1. PdMg in R-3m: GGA-PBEsol volume 16 Å³/atom; vs experiment: PdMg (Pm-3m): volume = 15.19 Å³/atom (diffraction)
2. SnS₂ (tin disulfide) in Fd3̄m, +2.25% (001) biaxial strain: PBE+D3(BJ) electron effective mass m* 0.42 mₑ
3. Ta₂O₅ (tantala) in Cm: r²SCAN m_h* (harmonic average over directions) 2.279 mₑ
4. La3Y3TaNbS14 in P1: revTPSS (remark: doubtful: it includes the strain energy of another functional's geometry) ΔE_f -1.7 eV/atom